Computed values

When WTa2Al8 (C2/m) is calculated with optB88-vdW, the density of states within about 0.4 eV of the Fermi level is 0.400 states/eV per atom. We ran r²SCAN on Pb$_4$Ge$_7$C$_5$ (Pm, #6) (at 10 gigapascals) and found that its volume is 17.2 Å³/atom. We ran r²SCAN on Mo$_2$FePt$_9$ (P4/mmm, #123) (cell parameters taken from Cr$_2$FePt$_9$) and found that its magnetic moment is 0.63 μB/atom. We ran GGA-PBEsol on Re1 S3 Se3 W2 (No. 8) and found that its density of states within about 0.2 eV of the Fermi level is 0.491 states/eV per atom. When orthorhombic tin selenide (Pnma, #62) (under +2.25% shear between [010] and [001]) is calculated with rev-vdW-DF2, the electron effective mass is 0.16 m_e. We ran GGA-PBEsol on LaScGeN2O2 (P3m1) (remark: doubtful: the cell is unstable against strain in DFT) and found that its elastic constant C11 is 136.5 GPa, its elastic constant C12 is 88.39 GPa, its elastic constant C13 is 84.64 GPa, its elastic constant C33 is 240.9 GPa and its elastic constant C44 is -15.90 GPa. When RbBe$_4$As$_3$ (P4/mmm, #123) (cell parameters taken from CsBe$_4$As$_3$) is calculated with LDA, the elastic constant C33 is 66.30 GPa, the elastic constant C44 is 23.43 GPa, the Poisson's ratio (Hill average) is 0.212, the longitudinal speed of sound in a polycrystal is 4.564 km/s, the transverse speed of sound in a polycrystal is 2.760 km/s and the elastic Debye temperature is 348.3 K. We ran HSE03 on CaPtP (Pmc21) and found that its volume is 19.8 Å³/atom. We ran r²SCAN on CdZnTe2 (P-4m2) and found that its volume is 31.8 Å³/atom. When K$_2$InH$_5$ (P4/mmm, #123) is calculated with vdW-DF-cx, the calculated smallest direct gap is 1.485 eV. We ran HSE06+D3(BJ) on InSbSSe$_2$ (P3m1, #156) and found that its calculated smallest direct gap is 0.895 eV, its hole mass (harmonic mean over directions) is 0.517 m_e and its median energy of the optical transitions is 3.692 eV. When NbSTe (Cm, #8) (at 3 gigapascals) is calculated with SOGGA (remark: doubtful: the average over energy may be far from the value at the Fermi level itself, and can even change the other way), the density of states within about 0.4 eV of the Fermi level is 0.707 states/eV per atom. We ran BEEF-vdW on Sn$_3$S$_2$Te$_4$ (P3m1, #156) (cell parameters taken from Zr$_3$S$_2$Te$_4$) and found that its calculated band gap is 0.00 eV. When TaNb$_2$Ni$_2$Al$_7$ (Cm, #8) (at 8 gigapascals) is calculated with r²SCAN, the density of states within about 0.4 eV of the Fermi level is 0.541 states/eV per atom. When PtPd$_2$Al (Fmmm, #69) (+1% uniaxial deformation along [100]) is calculated with EAM (force field) (remark: doubtful), the volume is 14.9 Å³/atom. When NbSn$_4$S$_6$Se$_4$ (P3m1, #156) (under +2.4% shear between [11-20] and [1-100]) is calculated with LDA, the density of states within about 0.4 eV of the Fermi level is 0.197 states/eV per atom. We ran BEEF-vdW on MnNiSn (Cmcm, #63) and found that its magnetic moment is 1.19 μB/atom. We ran MS-PBEl on Mn$_6$NiAl (Pm-3, #200) and found that its magnetic moment is 2.80 μB/atom. We ran SevenNet-0 (machine-learned potential) on UIn$_3$ (Pm-3m, #221) and found that its volume is 25.1 Å³/atom. Experimentally, it has a volume of 24.35 Å³/atom (diffraction). When Ta$_4$RhSn (I422, #97) is calculated with HSE12s, the calculated band gap is 0.00 eV. We ran PBEsol+SOC on URhIn (P-62m, #189) (+1% (0001) biaxial strain) and found that its density of states within about 0.2 eV of the Fermi level is 1.879 states/eV per atom, its largest spin moment on one atom is 1.432 μB and its largest orbital moment on one atom, in size is 1.990 μB. When FeCo$_7$ (P-6m2, #187) is calculated with GGA-PBEsol, the elastic constant C13 is 125.3 GPa, the elastic constant C33 is 432.8 GPa, the elastic constant C44 is 95.42 GPa, the largest spin moment on one atom is 2.391 μB, the Poisson's ratio (Hill average) is 0.305 and the longitudinal speed of sound in a polycrystal is 6.356 km/s. We ran GGA-PBEsol on lithium cyanamide (I4/mmm, #139) (-0.5% (001) biaxial strain) and found that its lattice constant a is 3.640 Å, its lattice constant c is 8.721 Å, its density is 1.550 g/cm³, its mean distance to the nearest neighbour is 1.561 Å, its shortest distance from N to its first shell of neighbours is 1.235 Å and its longest distance from N to its first shell of neighbours is 1.235 Å. In experiments on unstrained Li2CN2 (I4/mmm), a = 3.687, c = 8.668 Å (X-ray diffraction). In experiments on unstrained Li2CN2 (tetragonal, I4/mmm), the density is 1.51 g/cm³. When A15 Nb$_3$Si (Pm-3n, #223) is calculated with GGA-PBEsol, the density of states within about 0.2 eV of the Fermi level is 1.308 states/eV per atom.